Na2RbRhCl6 [R3] / DFT-PBEsol / mean atomic volume: 26.8 A^3/atom
cubic perovskite BaMoO3 [Pm-3m] / DFT-HSE06 / mean atomic volume: 13.0 A^3/atom
CdSnSTe [Pmm2] / MS0 / mean atomic volume: 27.8 A^3/atom
Mo2RuNi [Pmmm] / TM / mean atomic volume: 13.8 A^3/atom
HfMo2Si2C5 [R3m] / DFT-r2SCAN / mean atomic volume: 12.4 A^3/atom
Hf2NSe [R3m] / DFT-PBEsol / mean atomic volume: 15.0 A^3/atom
NbAuAl [P-6m2] / DFT-HSE06 / mean atomic volume: 16.8 A^3/atom
Be3Zn3S5Se [P3m1], -1% biaxial strain in the (0001) plane / DFT-PBEsol / mean atomic volume: 16.9 A^3/atom
TbMn2B2 [I4/mmm] / MACE-MPA-0 (machine-learned potential) (remark: not the ground state) / mean atomic volume: 12.2 A^3/atom
ordered Ga0.5Al0.5Te0.125Se0.875 [P3m1], +2% uniaxial strain along [11-20] / optPBE-vdW / mean atomic volume: 27.1 A^3/atom
GeBi2Te4 [R-3m], -3.6% uniaxial strain along [1-100] / DFT (LDA) / mean atomic volume: 30.8 A^3/atom; vs experiment: unstrained GeBi2Te4 (R-3m): volume = 29.61 Å³/atom (diffraction)
Zn5CdS2Se4 [P1] / DFT-PBEsol / mean atomic volume: 22.1 A^3/atom
Cd7S5Te2 [R3m] / DFT-HSE06 / mean atomic volume: 28.1 A^3/atom
ordered Si0.75Ge0.25SSe [Imm2] / HSE06+D3(BJ) / mean atomic volume: 23.7 A^3/atom
Ga3BN3P [P3m1] / DFT-PBEsol / mean atomic volume: 11.5 A^3/atom
Heusler MnCo2Si [Fm-3m], -0.5% biaxial strain in the (001) plane / DFT-PBEsol / mean atomic volume: 10.7 A^3/atom; vs experiment: unstrained MnCo2Si (Fm-3m): volume = 11.09 Å³/atom (diffraction)
CuCd2GaO4 [I-42m] / MACE-MPA-0 (machine-learned potential) / mean atomic volume: 14.4 A^3/atom
Sc3NbO [Pm-3m] / DFT (LDA) / mean atomic volume: 16.2 A^3/atom
Cd2Zn3S2Se3 [R3m], +1% biaxial strain in the (11-20) plane / DFT-HSE06 / mean atomic volume: 24.3 A^3/atom
Nb3CN2 [I4/mmm] / DFT (LDA) / mean atomic volume: 10.5 A^3/atom
ordered MgS0.2Se0.8 [Immm] / OFR2 / mean atomic volume: 19.4 A^3/atom
Mg2Y2LuIn [P-3m1], +1.5% biaxial strain in the (0001) plane / rev-vdW-DF2 / mean atomic volume: 26.8 A^3/atom
Mn3Pb [P63/mmc] / DFT-PBEsol / mean atomic volume: 14.0 A^3/atom
NiAu5 [Cmmm] / DFT-r2SCAN / mean atomic volume: 16.4 A^3/atom
chalcopyrite ZnSnN2 [I-42d], +0.5% biaxial strain in the (001) plane / DFT-r2SCAN / mean atomic volume: 13.5 A^3/atom
Sc3GeSe2 [Immm], +1.5% uniaxial strain along [100] / MACE-MPA-0 (machine-learned potential) / mean atomic volume: 20.9 A^3/atom
YSc4GaN6 [Pmmm] / DFT-r2SCAN / mean atomic volume: 11.7 A^3/atom
Hf2ZrTi3N6 [C2/m], at 9 GPa / DFT-r2SCAN / mean atomic volume: 10.3 A^3/atom
IBr [P21/c], at 4 GPa / PBEsol+D3 / mean atomic volume: 28.9 A^3/atom
W2C [Pnnm] / mBEEF / mean atomic volume: 12.2 A^3/atom
Pb2SeTe [P4/nmm] / DFT-PBEsol / mean atomic volume: 30.9 A^3/atom
ordered NaIn0.5Ga0.5Se2 [I-4] / PET-OMat-S (machine-learned potential) / mean atomic volume: 29.7 A^3/atom